r²SCAN+U run on tricobalt tetroxide [Fd3̄m] finished: modulus of rigidity = 88.8 GPa, modulus of elasticity in tension = 235 GPa [experiment: shear modulus = 83.7 GPa (polycrystal, 295 K, resonant ultrasound spectroscopy), Young's modulus = 219 GPa (polycrystal, 295 K, resonant ultrasound spectroscopy)]
DFT-PBE run on LaAuTe [P-62m] finished: ΔE_f = -1.16 eV per atom
DFT-r2SCAN run on Al2 Co2 La1 [I4/mmm] finished: density = 5.90 g/cm^3, energy of cohesion = 4.37 eV per atom, density of states at the Fermi level = 0.754 per eV per atom
r²SCAN+U run on cobalt metaborate [Pc] finished: current spin polarization along the optimal direction = 0.0 %, max. AM spin splitting = 0.00 eV, mean altermagnetic spin-splitting energy ⟨ΔE⟩ = 0.000 eV, energy by which the lowest altermagnetic ordering is favored over its best non-AM competitor = -7.4 meV per magnetic atom
r²SCAN+rVV10 run on Ag8 Ge1 [I4/mmm] finished: ΔE_f = 0.06 eV per atom
r²SCAN+U run on Mn5 O6 [C2/m] finished: maximum atomic magnetic moment μ_max = 4.21 Bohr magnetons, μ_0M_s = 0.46 T, FM stabilisation energy against the most favourable competing order = -53 meV per magnetic atom
DFT-PBE run on K1 La2 O5 V1 [I4/mcm] finished: maximum atomic magnetic moment μ_max = 1.15 Bohr magnetons, μ_0M_s = 0.00 T, FM stabilisation energy against the most favourable competing order = -7 meV per magnetic atom
Slack's formula on r²SCAN+rVV10's elastic constants run on LiOH·2H2O [P1] finished: Slack-model lattice thermal conductivity κ_L at 300 K = 1.6 W m-1 K-1
DFT-PBE run on B1 Rh1 W1 [Pnma] finished: density = 13.95 g/cm^3, energy of cohesion = 7.06 eV per atom, density of states at the Fermi level = 0.28 per eV per atom
DFT-PBE run on Cs1 O3 Pa1 [Pm3̄m] finished: ΔE_f = -3.04 eV per atom
r²SCAN+rVV10 run on Ca1 Cd1 Si1 [P6̄2m] finished: volume per atom = 22.0 Å³/atom
DFT-r2SCAN run on SrMnNiAs2 [P4/nmm] finished: density = 5.80 g/cm^3, ΔE vs. competing phases = 12 meV atom⁻¹, energy of cohesion = 3.90 eV per atom, density of states at the Fermi level = 0.39 per eV per atom
an optimally tuned hybrid (PBE-based) run on Cs2TlBiF6 [Fm-3m] finished: tuned SR EXX fraction = 38.5 %, position variance ⟨r²⟩ − ⟨r⟩² of the tuning Wannier function = 0.64 Å²
DFT-PBE run on orthorhombic calcium titanate finished: density = 3.96 g/cm^3, ΔE vs. competing phases = -17 meV atom⁻¹, energy of cohesion = 6.45 eV per atom [experiment: density = 4 g/cm³ (perovskite, approximate)]
DFT-r2SCAN run on TiCoGeH [P4/nmm] finished: total magnetic moment per atom = 0.00 μ_B/atom
DFT-r2SCAN run on Cr1 Li1 Se2 [P3̄m1] finished: maximum atomic magnetic moment μ_max = 2.94 Bohr magnetons, μ_0M_s = 0.47 T, FM stabilisation energy against the most favourable competing order = 0.0 meV per magnetic atom
DFT-r2SCAN run on Ba1 Ga2 Ir2 [I4/mmm], spin polarisation off finished: ΔE_f = -0.58 eV per atom
r²SCAN+rVV10 run on RbAgO2 [Pmmm] finished: ΔE_f = -0.79 eV per atom
the RPA on formation and cohesion (on PBEsol's orbitals) run on Ba2 Sb1 [I4/mmm] finished: E_f (RPA) = -1.02 eV per atom, cohesive energy E_coh from ACFDT-RPA = 3.09 eV per atom
DFT-r2SCAN run on B2 Si2 U1 [P4/mmm] finished: volume per atom = 12.6 Å³/atom
DFT-PBE run on B2 Rh6 U1 Y1 [Fm3̄m] finished: maximum atomic magnetic moment μ_max = 1.51 Bohr magnetons, μ_0M_s = 0.10 T, magnitude of the spin polarisation of the Fermi-level density of states = 83 %, FM stabilisation energy against the most favourable competing order = 73 meV per magnetic atom
DFT-r2SCAN run on La1 Na1 S4 [C2] finished: volume per atom = 24.0 Å³/atom
PBE0 run on CsRb2F6 [C2/m] finished: total magnetic moment per atom = 0.11 μ_B/atom
r²SCAN+U+rVV10 run on Ge3 Mn2 O8 [P6₃/mmc] finished: FM stabilisation energy against the most favourable competing order = -3.2 meV per magnetic atom
DFT-r2SCAN run on Be2 Ca1 O7 Si2 [Pmn2₁] finished: volume per atom = 10.5 Å³/atom
DFT-r2SCAN run on CaZr(BO3)2 [R-3c] finished: volume per atom = 11.4 Å³/atom
DFT-r2SCAN run on L11 CoPt finished: maximum atomic magnetic moment μ_max = 2.09 Bohr magnetons, μ_0M_s = 0.97 T, magnitude of the spin polarisation of the Fermi-level density of states = 63 %, FM stabilisation energy against the most favourable competing order = 112 meV per magnetic atom [experiment: CoPt (CuAuI type, P4/mmm): ordered moment = 1.6 μB (for Co, atomically ordered); CoPt (L1_0, P4/mmm): saturation magnetisation = 1.01 T (298 K)]
DFT-r2SCAN run on L21 ScNi₂Al finished: density = 5.80 g/cm^3, ΔE vs. competing phases = -12 meV atom⁻¹, energy of cohesion = 4.85 eV per atom, density of states at the Fermi level = 0.54 per eV per atom
r²SCAN+rVV10 run on F6 Rb1 Sn2 Tl1 [P1] finished: B_0 = 20 GPa
DFT-PBE run on O4 Ti3 [I4̄3d] finished: theoretical band gap E_g = 0.00 eV
DFT-r2SCAN run on Y2Ir5B4 [P4/mmm] finished: volume per atom = 13.9 Å³/atom
DFT-r2SCAN run on Zn2GaB3S8 [P-4] finished: volume per atom = 16.9 Å³/atom